Calculated properties

Formula; Space group; Case; Functional; Remark; Result; experiment
Zr4C3N; R-3m, rhombohedral; -2.25% biaxial strain in (0001), no Poisson relaxation; revTPSS; -; near-Fermi-level density of states (DOS, window half-width ≈ 0.2 eV) 0.177 states/eV per atom; -
InBaAs; P3m1, trigonal; -; DFT-PBEsol; -; V/N 31.9 A^3/atom; -
WTaAs2; Pmm2, orthorhombic; uniaxial [001] strain of -0.5%; DFT-r2SCAN; -; "near-Fermi-level density of states (DOS, window half-width ≈ 0.2 eV) 0.378 states/eV per atom; ⟨vF⟩ 4.642 10⁵ m/s"; -
CdMg3F8; Cmmm, orthorhombic; uniaxial [100] strain of +4.5%; PET-OMAD-S (machine-learned potential); -; V/N 12.4 A^3/atom; -
Ga7P6As; Cm, monoclinic; -; DFT-PBEsol; without LO-TO splitting; top zone-centre optical mode 378 1/cm; -
MnLa3Br3; Pm-3m, cubic; spin-unpolarized; DFT-PBE; -; V/N 31.1 A^3/atom; -
Zn4S3O; P3m1, trigonal; -1% biaxial strain parallel to (0001); DFT-HSE06; doubtful: it includes the strain energy of another functional's geometry; energy relative to the unstrained structure 6.207 meV per atom; -
In2GaBP4; Cm, monoclinic; pressure: 4 GPa; HSE06@PBE; -; calculated minimum direct energy gap 0.617 eV; -
2H-CuAlO2; -; pressure: 3 GPa; LDA (VWN); -; calculated minimum direct energy gap 2.531 eV; -
Ga3InAs4; Amm2, orthorhombic; -; GFN1-xTB (tight binding); -; V/N 24.3 A^3/atom; -
Cs3TaO8; I-42m; -; DFT-r2SCAN; -; calculated minimum direct energy gap 3.912 eV; -
FePtNi; P3m1; +2% biaxial strain in the (0001) plane; DFT (LDA); -; net magnetic moment μ 1.23 μ_B/atom; -
PbCdZn2; F-43m, cubic; -; DFT-r2SCAN; -; formation enthalpy 0.29 eV per atom; -
wurtzite MgO; -; -; DFT (LDA); -; electron effective mass m* 0.34 mₑ; -
Ir3RuO8; R-3, rhombohedral; -; SevenNet-0 (machine-learned potential); -; "Hill shear modulus 93.95 GPa; aggregate Young's modulus Y (VRH) 252.6 GPa; elastic tensor component C11 401.7 GPa; elastic tensor component C12 211.4 GPa; elastic tensor component C13 206.5 GPa; elastic tensor component C33 384.6 GPa"; -
MoPbO3; Pm-3m, cubic; keeping the PbBiO3 lattice; DFT-PBEsol; -; "near-Fermi-level density of states (DOS, window half-width ≈ 0.4 eV) 0.626 states/eV per atom; Hill shear modulus 15.16 GPa; aggregate Young's modulus Y (VRH) 41.34 GPa; elastic tensor component C11 57.43 GPa; elastic tensor component C12 47.11 GPa; elastic tensor component C44 30.01 GPa"; -
Mo3TaS8; Pmm2, orthorhombic; uniaxial [001] strain of -2.4%; PBE+D3(BJ); -; calculated Eg 0.00 eV; -
AgGaO2; R-3m; on the lattice of AgInO2; optB88-vdW; -; incompressibility 46 GPa; AgGaO2 (3-layer polytype, R-3m): bulk modulus 169 GPa (powder, synchrotron XRD to 9.7 GPa)
Zn5Mg3O8; P3m1, trigonal; +2% biaxial strain parallel to (11-20); MACE-MPA-0+D3(BJ) (machine-learned potential); -; V/N 12.3 A^3/atom; -
GeGa2Te4; R-3m, rhombohedral; pressure: 3 GPa; r2SCAN+D3(BJ); -; near-Fermi-level density of states (DOS, window half-width ≈ 0.2 eV) 0.430 states/eV per atom; -
Pb5STe4; I4/mmm; +2% biaxial strain in the (001) plane; DFT-HSE06; -; calculated minimum direct energy gap 0.857 eV; -
AlInN2; P3m1, trigonal; uniaxial [0001] strain of +0.5%; SevenNet-l3i5 (machine-learned potential); -; "energy relative to the unstrained structure 0.255 meV per atom; uniaxial stress (tension positive) 1.231 GPa"; -
YLuTa2O8; P2; -; DFT-PBEsol; -; electron effective mass m* 2.00 mₑ; -
SnTe2; P-3m1; -; PBE+D3(BJ); -; "near-Fermi-level density of states (DOS, window half-width ≈ 0.2 eV) 0.541 states/eV per atom; ⟨vF⟩ 9.340 10⁵ m/s"; -
Sn2MoTaS8; Pmm2, orthorhombic; +0.5% biaxial strain parallel to (010); r2SCAN+D3(BJ); -; "near-Fermi-level density of states (DOS, window half-width ≈ 0.4 eV) 0.327 states/eV per atom; energy relative to the unstrained structure 0.555 meV per atom; mean biaxial stress (tension positive) 0.874 GPa"; -
Sn3SSe5; P3m1, trigonal; -; r2SCAN+rVV10; -; electron effective mass m* 0.29 mₑ; -
NbWS4; P-6m2; -0.5% biaxial strain in the (0001) plane; PBE+D3(BJ); -; minimum optical phonon frequency ω_min at the Γ point (imaginary modes negative) 28.42 1/cm; -
FeB-type HfSi; Pnma; -; DFT-r2SCAN; -; V/N 16.9 A^3/atom; volume 16.97 Å³/atom (diffraction)
NbZrPb2O6; P4/mmm, tetragonal; -; SevenNet-0 (machine-learned potential); -; V/N 14.4 A^3/atom; -
MgZnPI; P3m1; -; GW (G₀W₀@PBE); -; calculated Eg 1.95 eV; -
Ru4Ge3C; R3; +0.5% uniaxial strain along [0001]; HSE06@PBE; doubtful: the step to a band edge, which was taken from another method's bands, may not hold here; calculated minimum direct energy gap 0.566 eV; -
w-BN; -; -2% biaxial strain parallel to (11-20); GW (G₀W₀@LDA); -; calculated Eg 6.99 eV; unstrained BN (hexagonal, P63/mmc): band gap 6.4 eV (approximate)